Simulation summary

We ran HSE12s on the point defect Au_Ag (site 1 of 3) in Ag5Cu4 [R3, no. 146] (Au doping level: 20%) and found that its DOS within ~0.4 eV of EF is 0.233 states/eV per atom. We ran PET-MAD-S 1.6 (machine-learned potential) on TiRh2Sn [I4/mmm, no. 139] and found that its ΔHf is -0.77 eV atom⁻¹. When Ni3Fe2Pt [P1, no. 1] is calculated with EAM (force field), the average volume per atom is 11.3 Å³ per atom. We ran PBEsol+DMFT on the point defect Cl_Se (site 2 of 2) in NaCrSe2 [R3m, no. 160] (substituted fraction x = 1/14) and found that its largest screened d-shell local moment in the paramagnetic phase is 3.558 μB and its maximum short-time (τ = 0) d-shell moment is 3.716 μB. We ran SCAN+rVV10 on Pd substituting for Mg in wurtzite MgTe [P63mc] (1 in 36) and found that its cell spin magnetic moment is 2 μB and its max. atomic spin moment ms is 0.779 μB. We ran HISS on a (010) slab of NbMo4 [Fmmm, no. 69] (film thickness 9.0 Å) and found that its workfunction is 4.65 eV. When the point defect Co_Ge (6-fold site) in titanite-type CaGe2O5 [C2/c, no. 15] (substituted fraction x = 1/8) is calculated with HSE06, the calculated energy separation between the highest filled and lowest empty states is 2.411 eV, the cell spin magnetic moment is 1 μB and the max. atomic spin moment ms is 0.765 μB. We ran HSE06 on the neutral point defect V_Si in ZrPd2Si2 [I4/mmm, no. 139] (25-site supercell) and found that its DOS within ~0.4 eV of EF is 0.411 states/eV per atom. We ran HSE12 on HfAu5Zn4 [P4/mmm, no. 123] and found that its calculated Eg is 0.00 eV. When MgRh4Zn3 [R-3m] is calculated with PET-MAD-S 1.6 (machine-learned potential), the ΔHf is -0.46 eV atom⁻¹. We ran LDA on the neutral point defect Sn_Zn (next to 2 Sn and 2 Zn) in Sr2Zn5Sn3 [P4mm, no. 99] (relative to the pure elements, supercell of 30 atoms) (remark: doubtful: it includes the strain energy of another functional's geometry) and found that its formation energy E_f is -0.18 eV. We ran r²SCAN on the (001) surface of Mg5Rh4Ga2 [P-1] (7.5 Å film) and found that its mean nearest-neighbour (NN) spacing is 2.522 angstrom, its z_max − z_min of the slab's atomic positions is 7.618 angstrom and its shortest interatomic distance d_min is 2.421 angstrom. We ran PBEsol on Ga substituting for Zn in Cu2ZnSiSSe3 [Cm] (1 in 4) and found that its substitution energy E_sub is 1.00 eV. We ran PBEsol on the neutral point defect H_i in HfPtGe [P31m, no. 157] (relative to the pure elements, supercell of 27 atoms) and found that its formation energy E_f is 0.35 eV. We ran BEEF-vdW on Zn2NI [Pnma, no. 62] (remark: doubtful: it includes the strain energy of another functional's geometry) and found that its ΔHf is -0.29 eV atom⁻¹. When the neutral point defect V_Ta (site 1 of 2) in ordered TaWS0.5Se3.5 [P3m1, no. 156] (48-site supercell) is calculated with r²SCAN+D3(BJ), the DOS within ~0.4 eV of EF is 0.301 states/eV per atom. When a neutral Ag vacancy (site 1 of 3) in Ba2Ag4Ga3Al [C222] (30-atom cell) is calculated with PBEsol, the DOS within ~0.4 eV of EF is 0.597 states/eV per atom. We ran SCAN on the (100) surface of AlB2PAs2 [Imm2] (5.3 Å film) and found that its workfunction is 5.50 eV. We ran WC on a neutral Cs vacancy (8-fold site) in Cs4SrSn3Se9 [R3] (34-atom cell, from the pure elements) (remark: doubtful: it includes the strain energy of another functional's geometry) and found that its formation energy E_f is 3.90 eV. We ran HSE06 on ZnSc2SnN4 [Pm, no. 6] and found that its calculated Eg is 1.93 eV. When Au2In [Cmc2_1, no. 36] is calculated with PET-OMAD-S (machine-learned potential), the bulk modulus is 104 GPa. We ran r²SCAN on a (10-11) slab of ScTi3In3 [P6_3/m, no. 176] (film thickness 7.8 Å) and found that its mean nearest-neighbour (NN) spacing is 2.761 angstrom, its z_max − z_min of the slab's atomic positions is 7.010 angstrom and its shortest interatomic distance d_min is 2.557 angstrom. Experiment gives ZrGeO4 (I41/a) a volume of 10.41 Å³/atom (diffraction). When zirconium germanate [P4/nbm, no. 125] is calculated with HISS, the average volume per atom is 10.1 Å³ per atom. We ran HSE06 on a (101) slab of ordered TiIn0.8Al0.2 [P4/mmm, no. 123] (film thickness 8.7 Å) and found that its DOS within ~0.2 eV of EF is 0.533 states/eV per atom. We ran r²SCAN on a (101) slab of Mg2La3In [P4/mmm, no. 123] (film thickness 14.8 Å) and found that its surface energy σ is 0.89 J m⁻². When the point defect Ge_Bi in HBiSe2O6 [Cmc2_1, no. 36] (substituted fraction x = 1/4) is calculated with vdW-DF2 (remark: doubtful: the moment doesn't fit the electron count, so bands are partly filled on this k-mesh), the calculated largest energy gap near the Fermi level is 1.873 eV and the calculated energy separation between the highest filled and lowest empty states is 0.000 eV. We ran r²SCAN on Mn2TiS4 [C2/m, no. 12] (remark: doubtful) and found that its bulk modulus is 60 GPa. We ran HSE06 on Ca5Zn4Ge [P4/mmm, no. 123] (remark: doubtful: it includes the strain energy of another functional's geometry) and found that its ΔHf is -0.25 eV atom⁻¹. We ran MACE-MPA-0 (machine-learned potential) on the neutral point defect As_In (next to 1 As and 3 Sb) in In2Al5As6Sb [Cm, no. 8] (relative to the pure elements, supercell of 42 atoms) and found that its formation energy E_f is 0.46 eV. We ran HSE06 on a (010) slab of YbPd2Si [Pnma, no. 62] (film thickness 10.3 Å) and found that its workfunction is 3.68 eV. When the neutral point defect V_In (site 2 of 5) in In5Ga2As7 [R3m, no. 160] (42-site supercell) is calculated with r²SCAN+D3(BJ)-ATM (remark: doubtful: the moment doesn't fit the electron count, so bands are partly filled on this k-mesh), the calculated energy separation between the highest filled and lowest empty states is 0.000 eV. We ran HSE06 on a (11-20)-cut slab of SrHgO2 (approx. thickness 12 Å, Zn instead of the outermost Hg) and found that its calculated minimum direct band gap is 3.908 eV.